DFT results

wolframite-type InVO4 [P2/c] by r²SCAN → electronic permittivity 6.14, ionic permittivity 23.6, refractive index 2.48, birefringence 0.195, reflectance below the gap 0.181, electronic polarisability 9.93 Å³ per formula unit
KEuMo2O8 [P-1], temperature: 600 K by r²SCAN → lattice thermal conductivity 1.1 W/(m K), isotopically pure lattice thermal conductivity 1.1 W/(m K), lattice thermal conductivity in 100 nm grains 1.0 W/(m K), lattice thermal diffusivity 0.41 mm²/s, isochoric heat capacity 2.62 MJ/(m³ K), heat capacity weighted anharmonic linewidth percent of frequency 6.5
Sr4Ti3IrO12 [P4/m] by r²SCAN → rms displacement along one axis at 0 K (Sr) 0.041 Å, rms displacement along one axis at 0 K (Ti) 0.038 Å, rms displacement along one axis at 0 K (Ir) 0.024 Å, rms displacement along one axis at 0 K (O) 0.059 Å
BaCuV2O7 [Pnma] by r²SCAN → rms displacement along one axis at 298 K (Ba) 0.093 Å, rms displacement along one axis at 298 K (Cu) 0.082 Å, rms displacement along one axis at 298 K (V) 0.079 Å, rms displacement along one axis at 298 K (O) 0.112 Å
SrCa2Bi2 [P-3m1] by r²SCAN+rVV10 and r²SCAN → strongest infrared line 167 cm-1, strongest infrared line's intensity 385 km/mol, total infrared intensity 851 km/mol, highest polar longitudinal frequency 188 cm-1
Cs4Mn3Cl10 [I4/mmm] by r²SCAN+U+rVV10 → isochoric specific heat at 298 K 0.389 J/(g K)
α-Hg2MoO4 [C2/c], temperature: 600 K by r²SCAN+rVV10 → frequency below which heat is carried (50%) 33 cm-1, frequency below which heat is carried (90%) 326 cm-1
CuAu I by r²SCAN → strongest Raman line efficiency 0 ×10⁻⁹ per cm per sr, total Raman efficiency 0 ×10⁻⁹ per cm per sr
Cs2KYF6 [Fm-3m], holes by HSE06 with spin–orbit coupling (remark: The holes are so heavy that they may hop rather than move in bands, which the calculation assumes) → highest power factor over relaxation time (300 K) 12 ×10¹⁰ W/(m K² s), highest power factor over relaxation time (600 K) 12 ×10¹⁰ W/(m K² s), highest power factor over relaxation time (900 K) 11 ×10¹⁰ W/(m K² s)
Na2W2O7 [Cmc21] by HSE → electronic permittivity 4.02, refractive index 2.01, birefringence 0.221, reflectance below the gap 0.112, electronic polarisability 16.5 Å³ per formula unit
trigonal Te [P3121] by r²SCAN+rVV10 → mean linear thermal expansion at 300 K 20.0 ppm/K, mean Gruneisen parameter at 300 K 1.02, thermal pressure at 300 K 1.2 MPa/K, zero point swelling 0.21 % of volume, volume at 300 K 34.88 Å³/atom, density at 300 K 6.08 g/cm³ [measured: linear thermal expansion coefficient 16.8 10⁻⁶/K (A8, 313 K), Grüneisen parameter 1.44 (from thermal expansion, bulk modulus and heat capacity), volume 34.00 Å³/atom (diffraction), density 6.24 g/cm³ (hexagonal-rhombohedral, 293 K)]
SrCa3Sn2 [Pmc21], holes by r²SCAN with spin–orbit coupling (remark: The undoped crystal's own electrons and holes change the coefficient by 10 μV/K or more up to 10¹⁸ per cm³ at 600 K and up to 10¹⁹ at 900 K, and the second set's often at heavier doping and lower temperature too. Those values, of which some even have their sign reversed, hang on the gap, and on giving electrons and holes the same relaxation time. r2SCAN usually makes a gap too narrow. HSE06 gives these bands a gap of 0.57 eV) → Seebeck coefficient at 300 K (doping 1e+18 per cm³) 450 μV/K, Seebeck coefficient at 300 K (doping 1e+19 per cm³) 257 μV/K, Seebeck coefficient at 300 K (doping 1e+20 per cm³) 98 μV/K, Seebeck coefficient at 300 K (doping 1e+21 per cm³) 23 μV/K
KZnAs [P63/mmc], electrons by HSE06 with spin–orbit coupling → highest power factor over relaxation time (with a coefficient of at least 100 microvolt per K, 600 K) 4.1 ×10¹⁰ W/(m K² s)
CaB6 [Pm-3m], p-type transport by r²SCAN with spin–orbit coupling (remark: The undoped crystal's own electrons and holes change the coefficient by 10 μV/K or more up to 10²⁰ per cm³ at 300 K, up to 10²⁰ at 600 K and up to 10²⁰ at 900 K, and the second set's often at heavier doping and lower temperature too. Those values hang on the overlap, and on giving electrons and holes the same relaxation time. r2SCAN can close a real gap. HSE06 gives these bands a gap of 0.37 eV) → Seebeck coefficient at 600 K (doping 1e+18 per cm³) 19 μV/K, Seebeck coefficient at 600 K (doping 1e+19 per cm³) 29 μV/K, Seebeck coefficient at 600 K (doping 1e+20 per cm³) 96 μV/K, Seebeck coefficient at 600 K (doping 1e+21 per cm³) 68 μV/K
Sr2Zr7O16 [R-3] by r²SCAN → specific heat at 300 K 0.459 J/(g K)
K3BiS3 [P213] by HSE → electronic permittivity 3.95, refractive index 1.99, birefringence 0.000, reflectance below the gap 0.109, electronic polarisability 24.3 Å³ per formula unit
Ga2Te5 [C2/m] by HSE → electronic permittivity 11.7, refractive index 3.42, birefringence 1.194, reflectance below the gap 0.300, electronic polarisability 41.8 Å³ per formula unit
BaPtRhO6 [P312] by r²SCAN (remark: may be too low, without LO-TO splitting) → highest phonon frequency 647 cm-1
PdGeSe3 [C2/m] by r²SCAN+rVV10 → formation energy -0.35 eV/atom
LaBiAl2O6 [Imm2] by r²SCAN (remark: signs depend on the cell's orientation) → electrons' part of the Pockels coefficient (r51) 1.17 pm/V, electrons' part of the Pockels coefficient (r33) 0.39 pm/V, electrons' part of the Pockels coefficient (r13) 1.13 pm/V, electrons' part of the Pockels coefficient (r42) 0.07 pm/V, electrons' part of the Pockels coefficient (r23) 0.07 pm/V
NaPt3O4 [Pm-3n], p-type transport by r²SCAN with spin–orbit coupling (remark: The undoped crystal's own electrons and holes change the coefficient by 10 μV/K or more up to 10²¹ per cm³ at 300 K, up to 10²¹ at 600 K and up to 10²¹ at 900 K, and the second set's often at heavier doping and lower temperature too. Those values hang on the overlap, and on giving electrons and holes the same relaxation time. r2SCAN can close a real gap) → Seebeck coefficient at 900 K (doping 1e+18 per cm³) 11 μV/K, Seebeck coefficient at 900 K (doping 1e+19 per cm³) 11 μV/K, Seebeck coefficient at 900 K (doping 1e+20 per cm³) 10 μV/K, Seebeck coefficient at 900 K (doping 1e+21 per cm³) 3 μV/K
Pb2B2O5 [P1] by r²SCAN → strongest Raman line 108 cm-1, strongest Raman line percent of area 9, strongest Raman line efficiency 94 ×10⁻⁹ per cm per sr, total Raman efficiency 1100 ×10⁻⁹ per cm per sr, mean electronic permittivity 4.17
Ru2ZrGe [Fm-3m] by r²SCAN (remark: without LO-TO splitting) → highest zone-center phonon 225 cm-1
CaGa2O4 [P21/c], temperature: 300 K by r²SCAN → lattice thermal conductivity 2.2 W/(m K), isotopically pure lattice thermal conductivity 2.2 W/(m K), lattice thermal conductivity in 100 nm grains 1.8 W/(m K), lattice thermal diffusivity 0.90 mm²/s, isochoric heat capacity 2.38 MJ/(m³ K), heat capacity weighted anharmonic linewidth percent of frequency 2.7